Task: estimate the GGA-PBE result for ZrTi2HfN4 in P2/m, No. 10.
Answer: V/N 11 A^3/atom

Task: estimate the PBE+D3(BJ) result for spinel tritin tetranitride.
Answer: V/N 14 A^3/atom

Q: What does GGA-PBEsol give for Mo6SnS8 in R-3 (+1.6% biaxial strain in the (10-10) plane) (remark: doubtful)?
A: The N(E) within ~0.4 eV of E_F is 0.466 states/eV per atom.

Q: What does rVV10 give for MoSTe in P3m1, No. 156 (-1% (0001) biaxial strain)?
A: The V/N is 22 A^3/atom.

Q: What does LAK give for InGaN2 in P4/mmm (on the lattice of InScN2) (remark: doubtful)?
A: The N(E) within ~0.2 eV of E_F is 0.081 states/eV per atom.

Q: What does SCAN give for cubic perovskite barium titanium oxide ((001)-plane biaxial strain: +2.4%, cell clamped out of plane)?
A: The ΔE vs. the undeformed cell is 18.45 meV/atom and the average in-plane stress (σ_xx + σ_yy)/2 (tensile > 0) is 9.367 GPa.

Task: estimate the rev-vdW-DF2 result for WNbSe3Te in P3m1, No. 156 (under uniaxial strain of +2% in the [1-100] direction).
Answer: V/N 23 A^3/atom

Q: What does GGA-PBE give for Ir2GeSi in P21/m?
A: The N(E) within ~0.2 eV of E_F is 0.508 states/eV per atom.

Q: What does LDA give for tungsten(IV) sulfide in P63/mmc, No. 194 (-1.2% (0001) biaxial strain)?
A: The softest optical mode frequency at q = 0 (negative if unstable) is 31.20 cm^-1.

Task: estimate the revPBE result for GeSi11 in P-4m2 (remark: doubtful).
Answer: effective mass of electrons 0.27 m_0

Q: What does SevenNet-0+D3(BJ) (machine-learned potential) give for Bi2Te2Se in R-3m, No. 166 (-3% (0001) biaxial strain) (remark: without LO-TO splitting)?
A: The ω_max(Γ) is 151 cm^-1.
In the lab, unstrained Bi2Te2Se (R-3m) shows a highest zone-centre phonon of 157.7 cm⁻¹ (8 K, Raman scattering).

Q: What does HSE give for galaxite (manganese(II) aluminate)?
A: The net spin moment is 0.0 Bohr magnetons per atom.

Q: What does rVV10 give for AlAuI4 in R-3m, No. 166?
A: The computed band gap is 0.0 eV.

Q: What does GGA-PBEsol give for GeC in P3m1 (-4.5% biaxial strain in the (0001) plane, other dimensions held) (remark: without LO-TO splitting)?
A: The ω_max(Γ) is 833 cm^-1.

Task: estimate the HSE result for rutile germanium oxide in P42/mnm, No. 136.
Answer: computed minimum vertical band gap 3.063 eV
When GeO2 (P42/mnm) is measured, the band gap is 4.68 eV (rutile).

Q: What does GGA-PBEsol give for Ni5Lu in P6/mmm, No. 191 (under uniaxial strain of +1% in the [1-100] direction)?
A: The N(E) within ~0.2 eV of E_F is 1.055 states/eV per atom, the spin polarization near the Fermi level is -34.75 % and the maximum local spin moment is 0.379 μ_B.